When unstrained Y2O3 (Ia-3) is measured, the band gap is 5.6 eV (approximate value). When A-type Y<sub>2</sub>O<sub>3</sub> (+3.6% shear strain between [0001] and [11-20]) is calculated with sX-LDA, the computed band gap is 5.49 eV.
In the lab, unstrained La3TaO7 (orthorhombic weberite, Cmcm) shows a band gap of 4.6 eV. We ran hybrid DFT (HSE06) on weberite-type La<sub>3</sub>TaO<sub>7</sub> in Cmcm (-3% uniaxial strain along [010], other dimensions held) and found that its computed band gap is 4.87 eV.
As measured, InP (P63mc) has a band gap of 1.42 eV (nanostructure, 300 K, photoluminescence). We ran DFT (r2SCAN) on WZ InP and found that its computed band gap is 1.11 eV.
When WPd<sub>2</sub>Ag in P4/mmm (+1.5% biaxial strain in the (001) plane) is calculated with TPSS, the computed band gap is 0.00 eV.